DFT results

| Crystal | Symmetry | Functional | Result | experimental value |
|---|---|---|---|---|
| InAs3Te6 | Cm, monoclinic | HSEsol | volume 28.6 Å³/atom | - |
| Ag2SiS3 | Imm2, orthorhombic | r2SCAN+rVV10 | shear modulus 12 GPa; Young's modulus 33 GPa | - |
| SnP2S6 | Cc, monoclinic | r2SCAN+rVV10 | bulk modulus 20 GPa | - |
| Mg2GeP2Se | I-4m2, tetragonal | r2SCAN+rVV10 | density 3.14 g/cm³; energy above competing phases 79 meV/atom; cohesive energy 3.59 eV/atom | - |
| Bi2O3 | Pbca, orthorhombic | DFT (PBEsol) | magnetic moment 0.00 μB/atom | - |
| CoAs | Pnma, orthorhombic | r2SCAN meta-GGA | density 8.42 g/cm³; energy above competing phases 19 meV/atom; cohesive energy 3.99 eV/atom; states at Fermi level 0.35 per eV per atom | density 8.28 g/cm³ (modderite, calculated from X-ray cell) |
| Al4CoFe2Mn | P4/mmm, tetragonal | r2SCAN meta-GGA | bulk modulus 128 GPa | - |
| SiTe2 | Fdd2 | HSE06 hybrid DFT | calculated band gap 1.97 eV | - |
| Sn2GaFe3 | P6/mmm, hexagonal | r2SCAN meta-GGA | bulk modulus 107 GPa | - |
| Bi2Sb2Te | R-3m, rhombohedral | r2SCAN+rVV10 | formation energy 0.00 eV/atom | - |
| Al3ZnIr4 | Im-3m, cubic | r2SCAN meta-GGA | magnetic moment 0.00 μB/atom | - |
| LiGeNbO5 | Pnma | r2SCAN+rVV10 | volume 12.1 Å³/atom | volume 12.18 Å³/atom (diffraction) |